NaLa(CO3)2 (Pmc21) was studied in r2SCAN meta-GGA, where its volume equals 12.0 Å³ per atom. Nd2GaTe (R-3m) was studied in r2SCAN meta-GGA, where its volume equals 30.5 Å³ per atom. GaSiO3 (#4) was studied in r2SCAN+rVV10, where its volume equals 13.7 Å³ per atom. LaZnGa (#186) was studied in r2SCAN+rVV10, where its volume equals 22.8 Å³ per atom. Within r2SCAN meta-GGA, gamma-trititanium pentoxide is found to have a volume of 10.7 Å³ per atom. As measured, it has a volume of 10.68 Å³/atom (300 K, diffraction). HgTi3N2 (#194) was studied in r2SCAN meta-GGA, where its volume equals 12.6 Å³ per atom. Within HSE06+D3, KLaTe2 (R-3m) is found to have a volume of 36.4 Å³ per atom. When it is measured, the volume is 38.36 Å³/atom (diffraction). pyrochlore yttrium dititanate was studied in HSE06 hybrid DFT, where its volume equals 11.6 Å³ per atom. Measurements on it find a volume of 11.70 Å³/atom (293 K, diffraction). Within HSE06 hybrid DFT, perovskite YTiO3 (Pnma) is found to have a volume of 11.5 Å³ per atom. In experiments on YTiO3 (Pnma), the volume is 11.55 Å³/atom (293 K, diffraction). Within r2SCAN meta-GGA, TmWC2 (#62) is found to have a volume of 12.6 Å³ per atom. Within r2SCAN+rVV10, Cd2Zn2TeSe3 (#5) is found to have a volume of 26.6 Å³ per atom. Within r2SCAN meta-GGA, MnZr2N3 (#71) (nonmagnetic calculation) is found to have a volume of 10.9 Å³ per atom. Ni13Ir3 (Amm2) was studied in r2SCAN meta-GGA, where its volume equals 11.4 Å³ per atom. Within r2SCAN meta-GGA, VNi5Cu2 (I4/mmm) is found to have a volume of 10.9 Å³ per atom. Within r2SCAN meta-GGA, ScZr15Si16 (#8) is found to have a volume of 17.7 Å³ per atom. Within r2SCAN+rVV10, Y4ZnTe3 (Cmmm) is found to have a volume of 28.2 Å³ per atom.